Calculated properties

LaNiSnH2 (P63/mmc) by DFT (r2SCAN) → cell volume per atom 14.8 Å³ per atom
FeAu₃ (P4/mmm) by DFT (r2SCAN) → cell volume per atom 16.6 Å³ per atom
PaNi₅H (F4̄3m) by DFT (r2SCAN) → cell volume per atom 11.7 Å³ per atom
hexagonal barium metatitanate (P6₃/mmc) by DFT (r2SCAN) → cell volume per atom 13.2 Å³ per atom [measured: volume 13.21 Å³/atom (296 K, diffraction)]
K₃PtH₆ (P3̄m1) by DFT (r2SCAN) → cell volume per atom 21.0 Å³ per atom
Ca₂Cu₂Ga (Immm) by DFT-PBEsol → cell volume per atom 20.0 Å³ per atom
PrTa₃O₉ (Cmmm) by DFT (r2SCAN) → cell volume per atom 13.9 Å³ per atom [measured: PrTa3O9 (P21/m): volume 12.88 Å³/atom (diffraction)]
CaZn2Si2 (I4/mmm) by DFT-PBE → cell volume per atom 18.3 Å³ per atom
LaCuOSe (P4/nmm) by DFT (r2SCAN) → cell volume per atom 18.1 Å³ per atom [measured: volume 18.19 Å³/atom (diffraction)]
Mg₂OsH₆ (R3̄) by DFT (r2SCAN) → cell volume per atom 8.2 Å³ per atom
Ce₂RuCN₂ (Immm) by DFT (r2SCAN) → cell volume per atom 14.1 Å³ per atom
thortveitite-type In2Ge2O7 (C2/m) by DFT (r2SCAN) → cell volume per atom 13.0 Å³ per atom [measured: volume 12.54 Å³/atom (diffraction)]
Al₂BC (R3̄m) by DFT (r2SCAN) → cell volume per atom 12.9 Å³ per atom
Ta(TeO₃)₂Cl (P1̄) by r2SCAN+rVV10 → cell volume per atom 16.7 Å³ per atom
Rb₂Cd₂O₃ (P2₁/c) by DFT (r2SCAN) → cell volume per atom 19.4 Å³ per atom
RbTaF₆ (rubidium hexafluorotantalate(V)) (R3̄) by DFT (r2SCAN) → cell volume per atom 16.2 Å³ per atom
Li7Pb5 (P4/mmm) by DFT (r2SCAN) → cell volume per atom 21.1 Å³ per atom
ZrO(C₄O₄) (P1) by r2SCAN+rVV10 → cell volume per atom 12.8 Å³ per atom
Tl₈V₂O₉ (P3̄) by r2SCAN+rVV10 → cell volume per atom 22.1 Å³ per atom
LiBiSe₂ (Fdd2) by r2SCAN+rVV10 → cell volume per atom 24.1 Å³ per atom
AgI (silver monoiodide) (P3m1) by r2SCAN+rVV10 → cell volume per atom 31.5 Å³ per atom [measured: AgI (P6mm): volume 34.45 Å³/atom (diffraction)]
Tc₂PH (P6₃/mmc) by DFT (r2SCAN) → cell volume per atom 10.8 Å³ per atom
rocksalt germanium(II) telluride by rev-vdW-DF2 → cell volume per atom 26.8 Å³ per atom [measured: volume 26.81 Å³/atom (diffraction)]
2H-copper scandium oxide by hybrid DFT (HSE06) → cell volume per atom 12.8 Å³ per atom [measured: volume 12.77 Å³/atom (50 K, diffraction)]
AcGaO (I41/amd) by r2SCAN+rVV10 → cell volume per atom 23.3 Å³ per atom
HgGeSe3 (C222) by r2SCAN+rVV10 → cell volume per atom 27.2 Å³ per atom
Nb₃N₄ (Pm3̄m) by DFT (r2SCAN) → cell volume per atom 11.3 Å³ per atom
ThCoH6 (R-3m) by DFT (r2SCAN) → cell volume per atom 8.4 Å³ per atom
SO3 (P21/c) by r2SCAN+D4 → cell volume per atom 13.0 Å³ per atom [measured: volume 13.78 Å³/atom (diffraction)]
Lu₂AgCuSe₄ (Pmn2₁) by r2SCAN+D4 → cell volume per atom 23.1 Å³ per atom
Ca₂BrF₂ (P4mm) by optB86b-vdW → cell volume per atom 20.4 Å³ per atom
NaSbS2 (Cc) by DFT (r2SCAN) → cell volume per atom 25.4 Å³ per atom [measured: NaSbS2 (P-1): volume 23.95 Å³/atom (diffraction)]